Simulation summary

## Ga4TeSe2S (P3m1, trigonal)
HSE06@PBE results
calculated min. direct gap: 1.212 eV

## Sn2Ge2SSe7 (Cm, monoclinic), +1% [001] uniaxial strain
PBE+D3(BJ) results
E(ε) − E(0): 0.701 meV per atom
longitudinal stress in uniaxial tension (+) or compression (−): 0.988 GPa

## BaPbAl4Te8 (P422), +3% biaxial strain in the (001) plane, other dimensions held
DFT-PBE results
E(ε) − E(0): 8.839 meV per atom
avg. in-plane stress (+ = tension): 1.291 GPa

## strontium yttrium tantalate (Amm2, orthorhombic)
DFT-PBEsol results
average volume per atom: 14.9 Å³/atom
experimental value: Sr2YTaO6 (P21/c): volume 14.04 Å³/atom (293 K, diffraction)